melilite-type Ba2MgSi2O7: calculated and measured properties

Lattice constant c: lab: 5.406 Å (single crystal, single-crystal X-ray diffraction) | calculated: DFT-HSE06 5.426 Å
Lattice constant a: lab: 8.204 Å (single crystal, single-crystal X-ray diffraction) | calculated: DFT-HSE06 8.212 Å